Computed values

MnFeCo3Ni2Pd [C2/c]; GGA-PBEsol; electronic DOS in a window of about ±0.4 eV centered on the Fermi energy: 1.192 states/eV per atom; spin polarisation in the vicinity of the Fermi level: -17.95 %; maximum phonon frequency at Γ (simulation cell): 320.8 cm⁻¹; highest spin magnetic moment among all atomic sites: 2.964 μB; energy difference ΔE with respect to the P-1 ordered configuration: 2.954 meV/atom
zinc-blende ZnPo; r²SCAN; longitudinal sound velocity v_l (polycrystalline): 3.087 km s⁻¹; v_t (polycrystal): 1.657 km s⁻¹; θ_D^el: 174.2 K
K2GaBSe4 [Ama2]; GGA-PBEsol; formation energy from the elements: -0.68 eV per atom
Zr3Mo5 intermetallic [Im-3m]; SevenNet-l3i5 (machine-learned potential) (remark: without LO-TO splitting); highest optical phonon frequency at Γ: 255 cm⁻¹
Rb2NaNiF6 (rubidium sodium nickel fluoride) [Fm-3m]; r²SCAN; average volume per atom: 14.4 Å³/atom
Hf4PtGa intermetallic [I422]; GGA-PBEsol; average volume per atom: 19.1 Å³/atom
N [P-1], +0.75% uniaxial strain along [010]; LDA; m_h* (harmonic average over directions): 4.934 m_0
SmSI [R-3m]; HLE17; total magnetic moment per atom: 1.67 μ_B/atom
Sc3PdNi2 intermetallic [P4/mmm]; GGA-PBEsol; electronic DOS in a window of about ±0.2 eV centered on the Fermi energy: 0.607 states/eV per atom; G_VRH: 44.10 GPa; Young's modulus (Voigt–Reuss–Hill average): 118.0 GPa; elastic constant C11: 168.6 GPa; elastic constant C12: 91.00 GPa; elastic constant C13: 100.7 GPa
NbS2 (niobium sulfide), freestanding sheet, +2% uniaxial strain in its plane, at right angles to a shortest lattice vector; GGA-PBEsol; electronic DOS in a window of about ±0.2 eV centered on the Fermi energy: 0.609 states/eV per atom; strain-induced change in total energy: 2.849 meV/atom; σ_2D (uniaxial, tensile positive): 1.651 N/m
Pt10CdIn intermetallic [Cmmm]; PET-MAD-S 1.6 (machine-learned potential); average volume per atom: 15.9 Å³/atom
Ge2SiN4 [I-42d], -2% uniaxial strain along [001]; TPSS; theoretical VBM–CBM gap: 2.83 eV
Ir7Pt intermetallic [Fmm2]; LAK; electronic DOS in a window of about ±0.2 eV centered on the Fermi energy: 1.187 states/eV per atom
C [C2/m], +1% uniaxial strain along [100]; r²SCAN; average volume per atom: 6.1 Å³/atom [lab value: unstrained C (Fd-3m): volume 5.67 Å³/atom (293 K, diffraction)]
MgZnSe2 [Cm]; LC-ωPBE (remark: doubtful: it includes the strain energy of another functional's geometry); energy difference ΔE with respect to the Pmc21 ordered configuration: 7.504 meV/atom
Ta3W3Ru2 intermetallic [Immm]; r²SCAN; density ρ: 16.75 g/cm³; average distance from each atom to its closest neighbor: 2.682 Å; unit-cell parameter a: 3.197 Å; unit-cell edge length b: 4.533 Å; cell length c: 17.73 Å; avg. NN distance at the Ru site (8 neighbors): 2.723 Å
SnZn3 intermetallic [Pm-3m]; LDA; formation energy from the elements: 0.16 eV per atom
Sc2V3Rh intermetallic [R-3m]; r²SCAN; electronic DOS in a window of about ±0.2 eV centered on the Fermi energy: 1.483 states/eV per atom; G_VRH: 22.12 GPa; Young's modulus (Voigt–Reuss–Hill average): 63.05 GPa; elastic constant C11: 159.9 GPa; elastic constant C12: 130.3 GPa; elastic constant C13: 125.0 GPa
LaSeCl [Pmmn]; PET-OMat-S+D3(BJ) (machine-learned potential); average volume per atom: 28.8 Å³/atom
C3H6S [P2_1/c]; OFR2 (remark: doubtful: it includes the strain energy of another functional's geometry); formation energy from the elements: -0.07 eV per atom
PdCo6Au2In3 intermetallic [P3m1]; r²SCAN; electronic DOS in a window of about ±0.4 eV centered on the Fermi energy: 0.620 states/eV per atom; spin polarisation in the vicinity of the Fermi level: -55.34 %; highest spin magnetic moment among all atomic sites: 2.134 μB
HfPo [P6_3/mmc]; HSE06; theoretical VBM–CBM gap: 0.00 eV
C20H10N2 [P-1], at 4.5 GPa; rVV10 (remark: doubtful: the cell isn't fully relaxed); CBM effective mass: 2.03 m_0
BaLiBi intermetallic [P6_3/mmc], +5.4% shear strain between [0001] and [1-100]; rMGGAC; theoretical VBM–CBM gap: 1.09 eV